Calculated properties

- InGaY2N4 (R3m), +2.4% uniaxial strain along [11-20]: DFT-r2SCAN (remark: without LO-TO splitting) highest zone-center phonon frequency 658 cm-1
- MgZnPbSnS4 (P2/m): DFT-r2SCAN (remark: doubtful: the cell and its end members may not have kept one structure) energy of mixing from Mg2PbSnS4 and Zn2PbSnS4 in the P2/m structure 5.843 meV/atom
- SrRu2S4O2 (C2), +1% equibiaxial strain in (001): DFT-r2SCAN volume 19.1 Å³/atom
- PbCrF6 (R-3), on the lattice of PbMoF6: DFT-PBEsol mean distance to the nearest neighbour 1.908 Å, mean distance from the Cr site to its 6 nearest neighbours 1.830 Å
- BeCdO2 (P-4m2): DFT-r2SCAN energy relative to the Pmn21 structure 93.14 meV/atom
- HfZrRu2As2 (P-4m2): DFT-PBEsol volume 18.3 Å³/atom
- AgHg2GaS4 (I-42m): mTASK mean electron effective mass 0.15 m_e
- Ba2YZrO6 (C2/m): DFT-HSE06 formation energy -3.03 eV/atom
- Zr4AlB7 (P-6m2): DFT-PBEsol transverse speed of sound in a polycrystal 5.759 km/s, elastic Debye temperature 847.4 K
- ZrRu2N3 (P4/mmm): DFT-r2SCAN formation energy -0.23 eV/atom
- ZrIn2Ga (I4/mmm): PET-OMAD-S (machine-learned potential) (remark: without LO-TO splitting) highest zone-center phonon frequency 186 cm-1
- GaAl7N8 (Cmmm), -1% equibiaxial strain in (001): PET-OMat-S (machine-learned potential) volume 8.5 Å³/atom
- InGa4AlSb6 (P3m1), -3% uniaxial strain along [11-20]: DFT-r2SCAN energy relative to the unstrained cell 7.332 meV/atom, uniaxial stress, positive in tension -2.635 GPa
- Rb4KH5 (R-3m): DFT-r2SCAN static dielectric constant 7.5
- PdIn (Pm-3m), +0.75% uniaxial strain along [111]: SOGGA calculated band gap 0.00 eV; vs experiment: unstrained PdIn (B2, Pm-3m): band gap 0 eV (a metal, no gap)
- γ-magnesium orthosilicate, -3% strain applied along the [111] axis: DFT (LDA) volume 9.0 Å³/atom; vs experiment: unstrained Mg2SiO4 (Fd-3m): volume 9.36 Å³/atom (diffraction)